Experimentally, undoped KTaO3 (Pm-3m) has a band gap of 3.5 eV (powder, diffuse reflectance). We ran DFT (PBEsol) on a neutral K vacancy in KTaO3 in C2/m (30-atom cell) and found that its computed max. energy gap near EF is 3.849 eV and its computed gap between the highest occupied and lowest unoccupied levels is 0.000 eV.